First-principles data

vdW-DF3-opt2, Reuss's bound, as under hydrostatic pressure predicts that Li1 N3 (C2/m) has a bulk modulus B0 of 36 GPa. In the lab, it shows a bulk modulus of 19.1 GPa (equation of state).
HSE06+D3 predicts that zinc-blende SiC has an elastic stiffness constant C33 of 426 GPa, an elastic stiffness constant C44 of 270 GPa and an elastic stiffness constant C66 of 270 GPa. When SiC (F-43m) is measured, the C44 is 256 GPa (β, single crystal, 298 K).
HSEsol predicts that KIO4 (I41/a) has a calculated E_gap of 4.54 eV.
CAM-B3LYP gives hexagonal perovskite Ba5Nb4O15 (geometry optimized with r2SCAN) a calculated Eg^dir of 7.29 eV. When Ba5Nb4O15 (P-3m1) is measured, the smallest direct gap is 3.9 eV (powder, diffuse reflectance).
revPBE gives tolbachite (CuCl2) (C2/m) a volume per atom of 45.0 Å³ per atom. As measured, it has a volume of 21.92 Å³/atom (diffraction).
PBE+U gives Cs2W3O9(TeO3) (P63) an elastic stiffness constant C33 of 36.7 GPa, an elastic stiffness constant C44 of 12.2 GPa and an elastic stiffness constant C66 of 46.1 GPa.
HSEsol predicts that CsCl-type CsI (Pm-3m) has a shear modulus of a randomly oriented polycrystal of 7.61 GPa, a polycrystalline elastic modulus E of 18.9 GPa, a Poisson coefficient ν in the isotropic approximation of 0.242, an elastic stiffness constant C11 of 24.6 GPa, an elastic stiffness constant C12 of 6.0 GPa and an elastic stiffness constant C13 of 6.0 GPa. In experiments on CsI (Pm-3m), the shear modulus is 7.37 GPa (CsCl type, 286 K, Hill average of single-crystal elastic constants, ultrasonic pulse), the Young's modulus is 18 GPa (cubic, 293 K, polycrystal average from single-crystal data), the Poisson's ratio is 0.268 (CsCl structure, polycrystal, 298 K, Voigt-Reuss-Hill average of single-crystal constants, from single-crystal elastic constants), the C11 is 24.5 GPa (CsCl structure, single crystal, 298 K, adiabatic, ultrasonic) and the C12 is 6.7 GPa (CsCl type, single crystal, 298 K).
MS2 gives Ag2 Mo1 O4 (Fd-3m) a unit-cell edge length a of 9.285 Å. In the lab, it shows a = 9.26 Å (spinel).
revPBE predicts that X2-Y2SiO5 has a unit-cell edge length a of 14.570 Å, a unit-cell parameter b of 6.868 Å, a unit-cell parameter c of 10.622 Å and an angle β between lattice vectors a and c of 122.00 deg. When Y2SiO5 (C2/c) is measured, a = 14.406, b = 6.728, c = 10.421 Å (diffraction, on the paper's own axes).
vdW-DF3-opt2 gives Co1 P3 (Im-3) an E_f of -0.56 eV/atom. Experimentally, Co1 P3 (Im-3) has a formation enthalpy of -65 kcal/mol, or -0.705 eV/atom (298 K).
B3LYP gives Al2 H2 O6 Si1 (Pnma) a shear modulus of a randomly oriented polycrystal of 105 GPa, a polycrystalline elastic modulus E of 258 GPa, a Poisson coefficient ν in the isotropic approximation of 0.223, an elastic stiffness constant C11 of 344 GPa, an elastic stiffness constant C12 of 81.4 GPa and an elastic stiffness constant C13 of 118 GPa.
r2SCAN+D3 predicts that alpha-Na2MoO4 (remark: of the electrons alone, at long wavelengths) has an index of refraction of 1.68 and a n_max − n_min of 0.000. In the lab, it shows a refractive index of 1.714.
HSE06 hybrid DFT predicts that tetragonal BiOCl (P4/nmm) has a top Γ-point phonon frequency ν_max with the long-range dipole-dipole (LO-TO) correction of 554 cm⁻¹.
GGA-PBE gives FeSi-type OsSi a volume per atom of 13.7 Å³ per atom. When it is measured, the volume is 13.22 Å³/atom (diffraction).
r2SCAN+rVV10 predicts that perovskite KNiF3 (Pm-3m) has a unit-cell edge length a of 3.977 Å. Experimentally, KNiF3 (Pm-3m) has a = 4.013 Å (E2_1 (perovskite type)).
BEEF-vdW gives Co2 Na7 O6 (C2/c) a spin magnetic moment of Co of 2.40 Bohr magnetons and a spin magnetic moment of O of 0.27 Bohr magnetons.
r2SCAN0 gives Ba1 O9 Ti4 (Pmmn) a volume per atom of 12.2 Å³ per atom.
PBE0 gives Ru2 Si2 U1 (I4/mmm) a volume per atom of 16.5 Å³ per atom. In the lab, Ru2 Si2 U1 (I4/mmm) shows a volume of 17.16 Å³/atom (diffraction).
rev-vdW-DF2 predicts that Zr2SnC MAX phase (P63/mmc) has an E_f of -0.87 eV/atom.
HSE06, corrected for spin-orbit coupling gives W18O49 (P2/m) an E_f of -2.08 eV/atom. When it is measured, the formation enthalpy is -13800 kJ/mol (monoclinic).
revPBE+D3 gives perovskite KMgF3 (Pm-3m) (remark: without LO-TO splitting) a highest-frequency Γ mode without LO–TO splitting of 437 cm⁻¹. As measured, it has a highest zone-centre phonon of 457 cm⁻¹ (at room temperature, by far-infrared reflectivity, on a single crystal).
GGA-PBE predicts that kyawthuite (BiSbO4) (remark: the highest polar mode's) has a TO phonon frequency at Γ of 648 cm⁻¹.
GGA-PBEsol gives F1 Li1 (Fm-3m) (geometry optimized with r2SCAN) (remark: on the structure from r²SCAN, of the electrons alone, at long wavelengths) an index of refraction of 1.45 and a n_max − n_min of 0.000. When it is measured, the refractive index is 1.394.
BEEF-vdW gives O2 Ru1 (P42/mnm) a volume per atom of 10.8 Å³ per atom. In the lab, it shows a volume of 10.46 Å³/atom (diffraction).